Calculated properties

In experiments on unstrained SrNiF6 (R-3m), the volume is 12.02 Å³/atom (diffraction). SrNiF6 (strontium nickel fluoride) (space group R-3m) (-4.5% equibiaxial strain in (11-20)) was studied in DFT-r2SCAN, where its atomic volume equals 11.5 Å³/atom. In2ScAl2N5 (indium scandium aluminum nitride) (space group R3m) was studied in MACE-MPA-0 (machine-learned potential), where its atomic volume equals 13.6 Å³/atom. Within PET-MAD-S 1.6+D3(BJ) (machine-learned potential), ordered Ga0.875Al0.125S (space group P3m1) is found to have an atomic volume of 21.4 Å³/atom. Within DFT-HSE06, NaRbZnS2 (sodium rubidium zinc sulfide) (space group P3m1) is found to have an atomic volume of 26.4 Å³/atom. Within PET-MAD-S 1.6 (machine-learned potential), La2Ag3AuSi4 (lanthanum silver gold silicide) (space group C222) is found to have an atomic volume of 19.5 Å³/atom. Within LC-ωPBE, Tl2SBr3Cl3 (space group Fmm2) is found to have an atomic volume of 28.6 Å³/atom. Within DFT-PBEsol, NaLa2TaO6 (space group P21/c) (+3% uniaxial strain along [100]) is found to have an atomic volume of 13.8 Å³/atom. BaYB2O6 (space group R-3) was studied in DFT-PBEsol, where its atomic volume equals 14.1 Å³/atom. As measured, unstrained CuS (P63/mmc) has a volume of 16.82 Å³/atom (55 K, diffraction). Within DFT-PBEsol, CuS (copper sulfide) (space group P63mc) (+1.2% equibiaxial strain in (0001)) is found to have an atomic volume of 17.0 Å³/atom. Sn2GeSi (space group Pmm2) (+0.75% biaxial strain in the (001) plane) was studied in DFT-PBEsol, where its atomic volume equals 27.9 Å³/atom. Cd3Sn3S4Se2 (space group P3m1) was studied in DFT-PBEsol, where its atomic volume equals 22.5 Å³/atom. Sr2Sn2AsP (space group Pm) was studied in DFT-r2SCAN, where its atomic volume equals 29.1 Å³/atom.